Calculated properties

crystal	space group	case	theory	remark	result	experiment
MnO2	P2/m	compare: structure	GGA-PBEsol	-	V0 (PBEsol) 10.03 Å³/atom; PBEsol formation enthalpy ΔHf at 0 K -1.686 eV per atom; maximum local magnetic moment (PBEsol) 2.47 Bohr magnetons	MnO2 (P42/mnm): volume = 9.25 Å³/atom (diffraction); MnO2 (pyrolusite, P42/mnm): formation enthalpy = -520 kJ/mol (298 K)
intermetallic YPtIn2	Cmcm, orthorhombic	compare: elements	GGA-PBEsol	-	V0 (PBEsol) 21.45 Å³/atom; PBEsol formation enthalpy ΔHf at 0 K -0.798 eV per atom	-
cesium indium telluride CsInTe3	P2_1/c, monoclinic	compare: mixture	GGA-PBEsol	-	V0 (PBEsol) 40.50 Å³/atom; PBEsol formation enthalpy ΔHf at 0 K -0.532 eV per atom	-
Pb2HgF6	P-62c	compare: mixture	GGA-PBEsol	-	V0 (PBEsol) 14.43 Å³/atom; PBEsol formation enthalpy ΔHf at 0 K -2.005 eV per atom	-
demicheleite-(Cl) (bismuth sulfide chloride)	-	compare: mixture	GGA-PBEsol	-	V0 (PBEsol) 25.48 Å³/atom; PBEsol formation enthalpy ΔHf at 0 K -0.703 eV per atom	volume = 25.79 Å³/atom (diffraction), formation enthalpy = -207.5 kJ/mol, or -0.7169 eV/atom (powder, 298 K, decomposition pressure measurements)
zinc palladium fluoride ZnPdF6	R-3, rhombohedral	compare: mixture	GGA-PBEsol	-	V0 (PBEsol) 12.25 Å³/atom; PBEsol formation enthalpy ΔHf at 0 K -1.677 eV per atom	volume = 12.10 Å³/atom (diffraction)
intermetallic VCo5Pt2	Amm2, orthorhombic	compare: mixture	GGA-PBEsol	-	V0 (PBEsol) 11.80 Å³/atom; PBEsol formation enthalpy ΔHf at 0 K -0.196 eV per atom; maximum local magnetic moment (PBEsol) 1.77 Bohr magnetons	-
intermetallic Th7Fe3	P6_3mc, hexagonal	compare: elements	GGA-PBEsol	-	V0 (PBEsol) 23.92 Å³/atom; PBEsol formation enthalpy ΔHf at 0 K -0.123 eV per atom; maximum local magnetic moment (PBEsol) 0.00 Bohr magnetons	-
potassium sodium silicide KNaSi8	P2/m, monoclinic	compare: elements	GGA-PBEsol	-	V0 (PBEsol) 23.88 Å³/atom; PBEsol formation enthalpy ΔHf at 0 K 0.027 eV per atom	-
Mg(OH)2	Fdd2	compare: structure	GGA-PBEsol	-	V0 (PBEsol) 7.22 Å³/atom; PBEsol formation enthalpy ΔHf at 0 K -1.767 eV per atom	Mg(OH)2 (trigonal, P-3m1): formation enthalpy = -925 kJ/mol; Mg(OH)2 (P-3m1): volume = 8.20 Å³/atom (diffraction)
KOH·2H2O	P4mm	compare: mixture	GGA-PBEsol	-	V0 (PBEsol) 9.07 Å³/atom; PBEsol formation enthalpy ΔHf at 0 K -1.246 eV per atom	KOH(H2O)2 (phase not stated): formation enthalpy = -251.2 kcal/mol (298.15 K)
intermetallic Tm2In	P6_3/mmc, hexagonal	compare: mixture	GGA-PBEsol	4f levels left out	V0 (PBEsol) 25.81 Å³/atom; PBEsol formation enthalpy ΔHf at 0 K -0.386 eV per atom	volume = 26.58 Å³/atom (diffraction)
sodium lithium chloride NaLi2Cl3	P4_2/mnm, tetragonal	compare: mixture	GGA-PBEsol	-	V0 (PBEsol) 23.77 Å³/atom; PBEsol formation enthalpy ΔHf at 0 K -1.824 eV per atom	-
intermetallic Li2AgBi	F-43m, cubic	compare: mixture	GGA-PBEsol	-	V0 (PBEsol) 19.02 Å³/atom; PBEsol formation enthalpy ΔHf at 0 K -0.378 eV per atom	volume = 19.10 Å³/atom (diffraction)
Zr4IrSi4	C2/m	compare: mixture	GGA-PBEsol	-	V0 (PBEsol) 16.82 Å³/atom; PBEsol formation enthalpy ΔHf at 0 K -1.071 eV per atom	-
Sc3B5C	P-62m, hexagonal	compare: elements	GGA-PBEsol	-	V0 (PBEsol) 9.43 Å³/atom; PBEsol formation enthalpy ΔHf at 0 K -0.864 eV per atom	-
intermetallic Ni2GaAl	Fm-3m, cubic	compare: mixture	GGA-PBEsol	-	V0 (PBEsol) 11.77 Å³/atom; PBEsol formation enthalpy ΔHf at 0 K -0.546 eV per atom	-
sodium lanthanum molybdenum sulfide Na3La3Mo20S46	P1, triclinic	compare: mixture	GGA-PBEsol	-	V0 (PBEsol) 19.05 Å³/atom; PBEsol formation enthalpy ΔHf at 0 K -1.089 eV per atom	-
intermetallic Sc3Pt2	R-3, rhombohedral	compare: structure	GGA-PBEsol	-	V0 (PBEsol) 19.63 Å³/atom; PBEsol formation enthalpy ΔHf at 0 K -1.016 eV per atom	-
Mg	I4/mmm	compare: elements	GGA-PBEsol	-	V0 (PBEsol) 22.51 Å³/atom; PBEsol formation enthalpy ΔHf at 0 K 0.030 eV per atom	Mg (P63/mmc): volume = 23.24 Å³/atom (diffraction)
Ra2BaPtPo2	P-3m1, trigonal	compare: mixture	GGA-PBEsol	-	V0 (PBEsol) 41.37 Å³/atom; PBEsol formation enthalpy ΔHf at 0 K -1.102 eV per atom	-
hafnium tin oxide Hf7Sn3O20	Pc, monoclinic	compare: mixture	GGA-PBEsol	-	V0 (PBEsol) 11.59 Å³/atom; PBEsol formation enthalpy ΔHf at 0 K -2.980 eV per atom	-
Cs3InH6	C2/m	compare: mixture	GGA-PBEsol	-	V0 (PBEsol) 22.10 Å³/atom; PBEsol formation enthalpy ΔHf at 0 K -0.128 eV per atom	-
KBe4SbO7	P63mc	compare: mixture	GGA-PBEsol	-	V0 (PBEsol) 8.96 Å³/atom; PBEsol formation enthalpy ΔHf at 0 K -2.389 eV per atom	-
Fe2P-type hafnia	-	compare: structure	GGA-PBEsol	-	V0 (PBEsol) 9.68 Å³/atom; PBEsol formation enthalpy ΔHf at 0 K -3.445 eV per atom	HfO2 (P21/c): volume = 11.53 Å³/atom (diffraction); HfO2 (monoclinic, P21/c): formation enthalpy = -1144.7 kJ/mol (298 K)
calcium beryllium zirconium nitride Ca2Be2ZrN4	P2_1/c, monoclinic	compare: mixture	GGA-PBEsol	-	V0 (PBEsol) 11.36 Å³/atom; PBEsol formation enthalpy ΔHf at 0 K -1.345 eV per atom	-
mercury titanium tantalum fluoride HgTi4TaF4	R3m, rhombohedral	compare: mixture	GGA-PBEsol	-	V0 (PBEsol) 16.03 Å³/atom; PBEsol formation enthalpy ΔHf at 0 K -1.777 eV per atom	-
Hg6B8O15	P2/c, monoclinic	compare: mixture	GGA-PBEsol	-	V0 (PBEsol) 14.04 Å³/atom; PBEsol formation enthalpy ΔHf at 0 K -1.744 eV per atom	-